At the DFT-r2SCAN level, trigonal bismuth orthophosphate shows a bulk modulus B of 64 GPa. In experiments on BiPO4 (monazite-type monoclinic (phase II), P21/c), the bulk modulus is 101 GPa (300 K, high-pressure powder XRD).
According to DFT-PBEsol, TaPt3 (#221) has a bulk modulus B of 290 GPa.
At the DFT-r2SCAN level, SrCa2O3 (#70) shows a bulk modulus B of 107 GPa.
At the DFT-r2SCAN level, ScMo2In2C2 (#194) shows a bulk modulus B of 149 GPa.
At the DFT-r2SCAN level, Hf3GaPbB3 (P321) shows a bulk modulus B of 142 GPa.
At the DFT-r2SCAN level, TiGe2O6 (#31) shows a bulk modulus B of 243 GPa.
At the DFT-r2SCAN level, Hf14Ge3N12 (#187) shows a bulk modulus B of 228 GPa.
According to DFT-r2SCAN, Hf2TaC3 (#12) has a bulk modulus B of 278 GPa.
According to DFT-r2SCAN, AuAs (#131) has a bulk modulus B of 86 GPa.
According to DFT-r2SCAN, Ca3Si4B12 (#65) has a bulk modulus B of 116 GPa.
According to r2SCAN+rVV10, NH4InSeS (#19) has a bulk modulus B of 21 GPa.
According to r2SCAN+rVV10, BaTa6Re4As4 (#123) has a bulk modulus B of 128 GPa.